Within PBEsol, Ba2CoWO6 in Fm-3m is found to have a cell volume per atom of 12.9 Å^3/atom. Measurements on it find a volume of 13.33 Å³/atom (diffraction).